Cr2(SO4)3 (R-3) was studied in rVV10 (remark: in its own antiferromagnetic order), where its magnetic moment per atom equals 0.00 μB/atom.

NaH3Se2O6 (P21/c) was studied in DFT-PBE, where its lattice constant a equals 5.890 angstrom, its lattice constant b equals 5.153 angstrom, its cell parameter along the c axis equals 11.725 angstrom and its β angle equals 117.67 degrees.

cubanite (CuFe2S3) (Pnma) was studied in r2SCANh (remark: in its own antiferromagnetic order), where its magnetic moment per atom equals 0.00 μB/atom.

Ag3Ba4Ge20 (Pm-3n) was studied in DFT-PBE, where its longitudinal wave velocity vl equals 3.70 km/s, its shear-wave speed equals 1.88 km/s and its characteristic Debye temperature Θ equals 215 K. When it is measured, the Debye temperature is 231 K (type-I clathrate, diffraction, powder XRD ADPs).

La4Cu6MnS10 (P-1) was studied in PBE+D3 (remark: D3 may have made this false; in its own antiferromagnetic order), where its magnetic moment per atom equals 0.00 μB/atom.

Within DFT (r2SCAN), rock-salt cesium fluoride (Fm-3m) (on the r2SCAN+rVV10 structure) (remark: of the electrons alone, at long wavelengths) is found to have a refractive index n of 1.52 and a birefringence of 0.000. Experimentally, it has a refractive index of 1.472 (cubic, single crystal, at 1000 nm, 298 K).

rock-salt europium telluride (Fm-3m) was studied in vdW-DF-cx (remark: without LO-TO splitting), where its ω_max(Γ) equals 123 cm^-1. Experimentally, EuTe (Fm-3m) has a highest zone-centre phonon of 110 cm⁻¹ (at 5 K, by far-infrared transmission, on a film).

Within HSEsol, cubic nickel diselenide is found to have a calculated Eg (direct) of 1.59 eV.